GGA-PBEsol run on HfZrTiSe6, Bi substituting for Ti in a sheet, 1 in 4 finished: lattice constant a = 6.389 Å, height between the outermost atoms = 3.293 Å, mean distance from the doped site to its 6 nearest neighbours = 2.866 Å, change in area per atom = 2.631 %
GGA-PBE run on Co1 Ge1 Pd1 Si1 in P4mm, no. 99 finished: lattice constant a = 3.279 Å, lattice constant c = 5.097 Å, density = 8.059 g/cm³, mean distance to the nearest neighbour = 2.398 Å, shortest distance between two atoms = 2.357 Å
GGA-PBEsol run on Hf1 N4 Nb3 in P-6m2, no. 187 finished: lattice constant a = 2.988 Å, lattice constant c = 11.00 Å
GGA-PBEsol run on ordered Hf0.5Ti0.5O2 in C2/m, no. 12 finished: lattice constant a = 10.75 Å, lattice constant b = 3.878 Å, lattice constant c = 7.740 Å, density = 6.408 g/cm³, mean distance to the nearest neighbour = 1.960 Å, β of the conventional cell = 111.2 °; vs experimental value: Hf0.5Ti0.5O2 (Pbcn): density 7.21 g/cm³
GGA-PBE run on Bi1 Ge2 Sb1 Te5 in Cm, no. 8 finished: lattice constant a = 13.78 Å, lattice constant b = 6.164 Å, lattice constant c = 9.729 Å, density = 6.218 g/cm³, mean distance to the nearest neighbour = 2.852 Å, β of the conventional cell = 133.9 °
PBE+D3(BJ) run on InGa3Se3S in P3m1 finished: lattice constant a = 3.795 Å, lattice constant c = 15.97 Å
LDA run on ordered Sc0.6In0.4N in R-3m, no. 166, In-site Al (AlIn), 1 in 6 finished: lattice constant a = 3.180 Å, lattice constant c = 38.17 Å, mean distance from the doped site to its 6 nearest neighbours = 2.133 Å, change in volume per atom = -2.281 %
r2SCAN+D3(BJ) run on beta-ZrNCl finished: lattice constant a = 3.604 Å, lattice constant c = 27.56 Å, density = 4.521 g/cm³, mean distance to the nearest neighbour = 2.336 Å, mean spacing of the layers = 9.185 Å; vs experimental value: a = 3.605, c = 27.672 Å (single crystal, single-crystal X-ray diffraction)